{"compound": "rhombohedral EuRb₄I₆", "space_group": "R-3c, No. 167", "method": "r2SCAN+rVV10", "volume [Å^3/atom]": 45.8}
{"compound": "C20H14SSe", "space_group": "P-1", "method": "r2SCAN+rVV10", "volume [Å^3/atom]": 10.2}
{"compound": "Cu3Ag2Au3", "space_group": "Immm", "method": "r²SCAN", "volume [Å^3/atom]": 15.2}
{"compound": "Ba2Cu3AuSb4", "space_group": "P-4m2", "method": "r²SCAN", "volume [Å^3/atom]": 24.4}
{"compound": "hexagonal GaRhTa", "space_group": "P-6m2, No. 187", "method": "r²SCAN", "volume [Å^3/atom]": 15.2}
{"compound": "Nd5V2O12", "space_group": "P-1", "method": "r2SCAN+U", "volume [Å^3/atom]": 14.3}
{"compound": "orthorhombic La₃Sb₂Se", "space_group": "Immm, No. 71", "method": "r2SCAN+rVV10", "volume [Å^3/atom]": 32.6}
{"compound": "orthorhombic PdLa₂Ge", "space_group": "Amm2, No. 38", "method": "r²SCAN", "volume [Å^3/atom]": 26.8}
{"compound": "La4AgGa2", "space_group": "R-3m", "method": "r²SCAN", "volume [Å^3/atom]": 29.9}
{"compound": "monoclinic MnHClF₂", "space_group": "P2₁/m, No. 11", "method": "r2SCAN+U+rVV10", "volume [Å^3/atom]": 13.3}
{"compound": "monoclinic Ti₃CO", "space_group": "C2/c, No. 15", "method": "r²SCAN", "volume [Å^3/atom]": 11.7}
{"compound": "Ca5SiO4(AsO4)2", "space_group": "P212121", "method": "r²SCAN", "volume [Å^3/atom]": 13.8}
{"compound": "CaAgUSe4", "space_group": "Imma", "method": "r2SCAN+rVV10", "volume [Å^3/atom]": 28.3}
{"compound": "monoclinic TiBeNaTe₃", "space_group": "P2₁/m, No. 11", "method": "r2SCAN+rVV10", "volume [Å^3/atom]": 26.2}
{"compound": "Cr4VTe8", "space_group": "P-3m1", "method": "r2SCAN+rVV10", "volume [Å^3/atom]": 25.3}
{"compound": "AgIn", "space_group": "P21/m", "method": "r²SCAN", "volume [Å^3/atom]": 20.9}
{"compound": "cubic Ti₄CdCu₃O₁₂", "space_group": "Im-3, No. 204", "experiment": "volume = 10.09 Å³/atom (diffraction)", "method": "r²SCAN", "volume [Å^3/atom]": 10.1}
{"compound": "orthorhombic SnSc₂Se₄", "space_group": "Cmcm, No. 63", "method": "r²SCAN", "volume [Å^3/atom]": 24.5}
{"compound": "monoclinic C₆H₆CuN₂O₄", "space_group": "C2/c, No. 15", "experiment": "volume = 10.12 Å³/atom (295 K, diffraction)", "method": "r2SCAN+rVV10", "volume [Å^3/atom]": 9.7}
{"compound": "rhombohedral Au₄PtIr₃La₈", "space_group": "R-3m, No. 166", "method": "r²SCAN", "volume [Å^3/atom]": 28.1}
{"compound": "tetragonal BiRh₄Sr₂As₃", "space_group": "P-4m2, No. 115", "method": "r²SCAN", "volume [Å^3/atom]": 20.0}
{"compound": "monoclinic Bi₂Ba₂S₅", "space_group": "C2/m, No. 12", "method": "r2SCAN+rVV10", "volume [Å^3/atom]": 29.9}
{"compound": "RbEuS2", "space_group": "R-3m", "experiment": "volume = 28.12 Å³/atom (293 K, diffraction)", "method": "r2SCAN+rVV10", "volume [Å^3/atom]": 28.5}
{"compound": "CsAgBr2", "space_group": "P4/nmm", "experiment": "CsAgBr2 (Cmcm): volume = 33.86 Å³/atom (diffraction)", "method": "r2SCAN+rVV10", "volume [Å^3/atom]": 34.6}
{"compound": "orthorhombic PtRhFe₂", "space_group": "Cmmm, No. 65", "method": "r²SCAN", "volume [Å^3/atom]": 13.5}
{"compound": "monoclinic Au₂Cu₄La₃", "space_group": "C2/m, No. 12", "method": "r²SCAN", "volume [Å^3/atom]": 21.9}
{"compound": "D019 Co₃Ti", "experiment": "Co3Ti (Pm-3m): volume = 11.80 Å³/atom (diffraction)", "method": "r²SCAN", "volume [Å^3/atom]": 11.6}
{"compound": "orthorhombic Au₄Ag₅Ca₂", "space_group": "Fmmm, No. 69", "method": "r²SCAN", "volume [Å^3/atom]": 21.6}
{"compound": "Y3TiBi5", "space_group": "P63/mcm", "method": "r2SCAN+rVV10", "volume [Å^3/atom]": 27.0}
{"compound": "rhombohedral Ir₃La₈PTe₃", "space_group": "R-3m, No. 166", "method": "r2SCAN+rVV10", "volume [Å^3/atom]": 31.7}
{"compound": "LaNiPdZn", "space_group": "R3m", "method": "r²SCAN", "volume [Å^3/atom]": 19.3}
{"compound": "orthorhombic Ti₃S", "space_group": "Cmcm, No. 63", "method": "r²SCAN", "volume [Å^3/atom]": 15.0}